Computed values

r2SCAN meta-GGA predicts that Sr2ZnMnO2S2 [P3m1, No. 156] has a hydrostatic pressure coefficient of the energy gap of 34.0 meV/GPa, a theoretical volume deformation potential of the band gap aV of -2.29 eV, a theoretical logarithmic volume derivative of the minimum direct bandgap of -2.43 eV, a d ln M/d ln V of 0.15 and a bulk modulus (K) of 67.3 GPa.

r2SCAN meta-GGA gives GaRhS3 [Pnma, No. 62] a hydrostatic pressure coefficient of the energy gap of -46.2 meV/GPa, a theoretical volume deformation potential of the band gap aV of 1.99 eV, a theoretical logarithmic volume derivative of the minimum direct bandgap of 0.80 eV and a bulk modulus (K) of 43.1 GPa.

r2SCAN+U gives SrMoSbO6 [P-31c, No. 163] a hydrostatic pressure coefficient of the energy gap of -1.2 meV/GPa, a theoretical volume deformation potential of the band gap aV of 0.10 eV, a theoretical logarithmic volume derivative of the minimum direct bandgap of 0.06 eV, a d ln M/d ln V of 0.13 and a bulk modulus (K) of 83.2 GPa.

r2SCAN+U predicts that CoW(PO4)2 [P2_1/m, No. 11] has a hydrostatic pressure coefficient of the energy gap of -5.2 meV/GPa, a theoretical volume deformation potential of the band gap aV of 0.30 eV, a theoretical logarithmic volume derivative of the minimum direct bandgap of 0.22 eV, a d ln M/d ln V of 0.05 and a bulk modulus (K) of 56.9 GPa.

r2SCAN+rVV10 predicts that SrCaP2 [P-62m, No. 189] has a hydrostatic pressure coefficient of the energy gap of 1.4 meV/GPa, a theoretical volume deformation potential of the band gap aV of -0.08 eV, a theoretical logarithmic volume derivative of the minimum direct bandgap of 0.34 eV and a bulk modulus (K) of 53.9 GPa.

r2SCAN meta-GGA predicts that half-Heusler titanium cobalt antimonide has a hydrostatic pressure coefficient of the energy gap of 9.0 meV/GPa, a theoretical volume deformation potential of the band gap aV of -1.38 eV, a theoretical logarithmic volume derivative of the minimum direct bandgap of -2.40 eV and a bulk modulus (K) of 154 GPa.

r2SCAN+rVV10 predicts that Ag2Hg7P8I6 [C2/m, No. 12] has a hydrostatic pressure coefficient of the energy gap of 8.4 meV/GPa, a theoretical volume deformation potential of the band gap aV of -0.45 eV, a theoretical logarithmic volume derivative of the minimum direct bandgap of 0.61 eV and a bulk modulus (K) of 53.0 GPa.

r2SCAN meta-GGA predicts that Pb2TmSbO6 [C2/m] (remark: 4f levels left out) has a hydrostatic pressure coefficient of the energy gap of -5.5 meV/GPa, a theoretical volume deformation potential of the band gap aV of 0.83 eV, a theoretical logarithmic volume derivative of the minimum direct bandgap of 0.76 eV and a bulk modulus (K) of 151 GPa.

r2SCAN meta-GGA predicts that YAuSe2 [P-42_1m, No. 113] has a hydrostatic pressure coefficient of the energy gap of 3.4 meV/GPa, a theoretical volume deformation potential of the band gap aV of -0.21 eV, a theoretical logarithmic volume derivative of the minimum direct bandgap of 0.33 eV and a bulk modulus (K) of 61.9 GPa.

r2SCAN meta-GGA gives calcium titanium sulfide [Pnma, No. 62] a hydrostatic pressure coefficient of the energy gap of -10.8 meV/GPa, a theoretical volume deformation potential of the band gap aV of 0.87 eV, a theoretical logarithmic volume derivative of the minimum direct bandgap of 0.87 eV and a bulk modulus (K) of 80.7 GPa.

r2SCAN meta-GGA gives Sr3CaRu2O9 [P2_1/c, No. 14] a hydrostatic pressure coefficient of the energy gap of -5.2 meV/GPa, a theoretical volume deformation potential of the band gap aV of 0.71 eV, a theoretical logarithmic volume derivative of the minimum direct bandgap of 0.64 eV, a d ln M/d ln V of 0.39 and a bulk modulus (K) of 138 GPa.

r2SCAN meta-GGA predicts that Rb2Al2Si3O10 [Fdd2, No. 43] has a hydrostatic pressure coefficient of the energy gap of 221 meV/GPa, a theoretical volume deformation potential of the band gap aV of -6.53 eV, a theoretical logarithmic volume derivative of the minimum direct bandgap of -6.53 eV and a bulk modulus (K) of 29.6 GPa.

r2SCAN meta-GGA predicts that γ-BIBO has a hydrostatic pressure coefficient of the energy gap of 33.4 meV/GPa, a theoretical volume deformation potential of the band gap aV of -4.79 eV and a bulk modulus (K) of 143 GPa. Experimentally, BiB3O6 (C2) has a bulk modulus of 38 GPa (high-pressure powder XRD).

r2SCAN meta-GGA predicts that MgMnCrS4 [C2/c, No. 15] has a hydrostatic pressure coefficient of the energy gap of -24.7 meV/GPa, a theoretical volume deformation potential of the band gap aV of 1.96 eV, a theoretical logarithmic volume derivative of the minimum direct bandgap of 1.85 eV, a d ln M/d ln V of 0.35 and a bulk modulus (K) of 79.2 GPa.

r2SCAN meta-GGA predicts that double perovskite Sr2NdTaO6 (remark: 4f levels left out) has a hydrostatic pressure coefficient of the energy gap of 13.6 meV/GPa, a theoretical volume deformation potential of the band gap aV of -1.91 eV and a bulk modulus (K) of 141 GPa.

r2SCAN+rVV10 predicts that C3H5N5O6 [P-1, No. 2] has a hydrostatic pressure coefficient of the energy gap of -60.3 meV/GPa, a theoretical volume deformation potential of the band gap aV of 1.24 eV, a theoretical logarithmic volume derivative of the minimum direct bandgap of 1.11 eV and a bulk modulus (K) of 20.5 GPa.

r2SCAN+rVV10 gives mercuric bromoiodide [Cmc2_1, No. 36] a hydrostatic pressure coefficient of the energy gap of -240 meV/GPa, a theoretical volume deformation potential of the band gap aV of 2.62 eV, a theoretical logarithmic volume derivative of the minimum direct bandgap of 2.61 eV and a bulk modulus (K) of 10.9 GPa.

r2SCAN meta-GGA gives CuGa5Se8 [P-42m, No. 111] a hydrostatic pressure coefficient of the energy gap of 76.6 meV/GPa, a theoretical volume deformation potential of the band gap aV of -3.48 eV, a theoretical logarithmic volume derivative of the minimum direct bandgap of -3.33 eV and a bulk modulus (K) of 45.4 GPa.

r2SCAN+rVV10 gives Tl3NbS4 [I-43m, No. 217] a hydrostatic pressure coefficient of the energy gap of -119 meV/GPa, a theoretical volume deformation potential of the band gap aV of 3.31 eV, a theoretical logarithmic volume derivative of the minimum direct bandgap of 3.31 eV and a bulk modulus (K) of 27.8 GPa.

r2SCAN meta-GGA gives Rb3SiF7 [P4/mbm] a hydrostatic pressure coefficient of the energy gap of 160 meV/GPa, a theoretical volume deformation potential of the band gap aV of -5.04 eV, a theoretical logarithmic volume derivative of the minimum direct bandgap of -5.04 eV and a bulk modulus (K) of 31.4 GPa.

r2SCAN+rVV10 predicts that strontium oxide chloride [P6_3mc, No. 186] has a hydrostatic pressure coefficient of the energy gap of 91.0 meV/GPa, a theoretical volume deformation potential of the band gap aV of -3.78 eV, a theoretical logarithmic volume derivative of the minimum direct bandgap of -3.98 eV and a bulk modulus (K) of 41.5 GPa.

r2SCAN+rVV10 gives CuAuGa2Te4 [I-4, No. 82] a hydrostatic pressure coefficient of the energy gap of 85.7 meV/GPa, a theoretical volume deformation potential of the band gap aV of -4.92 eV, a theoretical logarithmic volume derivative of the minimum direct bandgap of -4.92 eV and a bulk modulus (K) of 57.4 GPa.

r2SCAN+U gives BaFe2F7 [P-1, No. 2] a hydrostatic pressure coefficient of the energy gap of -34.4 meV/GPa, a theoretical volume deformation potential of the band gap aV of 2.07 eV, a theoretical logarithmic volume derivative of the minimum direct bandgap of 2.41 eV, a d ln M/d ln V of 0.02 and a bulk modulus (K) of 60.2 GPa.

r2SCAN meta-GGA predicts that LiAcNH [P4/nmm, No. 129] has a hydrostatic pressure coefficient of the energy gap of -30.4 meV/GPa, a theoretical volume deformation potential of the band gap aV of 2.09 eV, a theoretical logarithmic volume derivative of the minimum direct bandgap of 0.62 eV and a bulk modulus (K) of 68.8 GPa.